Computed values

HfZrInN [P2/c], 2 + 2 superlattice by r2SCAN meta-GGA => formation energy -1.2 eV per atom
GdErB3C2 [Pmmm], 2 + 2 superlattice by DFT (PBEsol) => density of states within about 0.4 eV of the Fermi level 0.971 states/eV per atom, spin polarisation near the Fermi level -67.95 %, largest spin moment on one atom 6.843 μB
ClH$_2$I$_3$Y$_2$ [No. 156] by MACE-MPA-0+D3(BJ) (machine-learned potential) => elastic constant C44 8.44 GPa, Poisson's ratio (Hill average) 0.225
Ag$_4$AuPt [No. 164], SL with (m, n) = (2, 2) by r2SCAN meta-GGA => volume 17 Å³ per atom
AlGaSSe [No. 156] by r2SCANh => calculated band gap 2.3 eV
GaIr [No. 62] by DFT (PBEsol) => volume 15 Å³ per atom; vs observed: GaIr (Pm-3m): volume = 13.55 Å³/atom (diffraction)
SSeTa$_2$Te$_6$Zr$_2$ [No. 156], SL with (m, n) = (2, 2) by r2SCAN+D3(BJ) => formation energy -0.9 eV per atom
CaYSe2 [P4/mmm] by r2SCAN meta-GGA => formation energy -2.2 eV per atom
SbTa$_3$ [No. 223] by DFT (PBEsol) => volume 18 Å³ per atom; vs observed: volume = 18.24 Å³/atom (diffraction)
SrCaAg2As2 [P-3m1] by HSE06 hybrid DFT => hole mass (harmonic mean over directions) 0.063 m_e
PdPtSi [P4/nmm] by DFT (PBEsol) => density of states within about 0.4 eV of the Fermi level 0.226 states/eV per atom
BaBi$_2$CaH$_2$Zn$_2$ [No. 6], SL with (m, n) = (2, 2) by DFT (PBEsol) => hole mass (harmonic mean over directions) 0.079 m_e
Tl2Ag2SeS [P21/m], 2 + 2 superlattice by HSE06 hybrid DFT => mean distance from Se to its 4 nearest neighbours 2.790 Å, mean distance from S to its 4 nearest neighbours 2.677 Å
Mn$_2$SSe$_2$, atomically thin sheet by HSE12s => work function 6.1 eV
GeS$_2$ [No. 137] by TASK => median energy of the optical transitions 7.262 eV
LuCuSi [P63/mmc] by DFT (PBEsol) => density of states within about 0.4 eV of the Fermi level 0.394 states/eV per atom
MgTaPtAu [P4mm], 3 + 3 superlattice by HSE06 hybrid DFT (remark: doubtful: it includes the strain energy of another functional's geometry) => formation energy -0.5 eV per atom
VZnCd2 [P4/mmm] by v2-sregTM => density of states within about 0.4 eV of the Fermi level 0.685 states/eV per atom
InN$_2$Sc [No. 31], SL with (m, n) = (2, 2) by DFT (PBEsol) => mean electronic relative permittivity 6.975, long-wavelength refractive index (mean over directions) 2.641
rocksalt NTi [No. 225] by PET-OMat-S (machine-learned potential) => formation energy -1.8 eV per atom; vs observed: formation enthalpy = -338 kJ/mol (rock-salt (B1), 293 K)
CNi$_2$ [No. 194] by DFT-LDA => density of states within about 0.4 eV of the Fermi level 0.269 states/eV per atom
Zr6CN [P312] by DFT (PBEsol) => density of states within about 0.4 eV of the Fermi level 0.862 states/eV per atom
Bi$_2$O$_3$ [No. 164] by DD-r2SCANH => calculated band gap 2.2 eV; vs observed: Bi2O3 (P21/c): band gap = 2.8 eV (approximate)
OsRuN4 [Pmn21], 2 + 2 superlattice by r2SCAN meta-GGA => density of states within about 0.4 eV of the Fermi level 0.399 states/eV per atom, shear modulus (Hill average) 209.3 GPa, Young's modulus (Hill average) 523.0 GPa, Poisson's ratio (Hill average) 0.249, longitudinal speed of sound in a polycrystal 7.666 km/s, transverse speed of sound in a polycrystal 4.429 km/s